Calculated properties

MnSbO3 in C2/c, No. 15, moments aligned ferromagnetically | r2SCAN | net magnetization: 0.80 μB/atom
1T-NbTe2 in P-3m1, No. 164 | r2SCAN+rVV10 (remark: without LO-TO splitting) | top zone-centre optical mode: 263 cm-1; vs experiment: NbTe2 (monoclinic distorted 1T, C2/m): highest zone-centre phonon = 254.1 cm⁻¹ (Raman spectroscopy)
Li3PS4 in I-42m, No. 121 | GW (G0W0@PBEsol) | theoretical minimum vertical band gap: 4.571 eV
HfSiC2 in P6_3mc, No. 186 | PBEsol | harmonic average of the effective mass of holes over crystal directions: 0.382 m0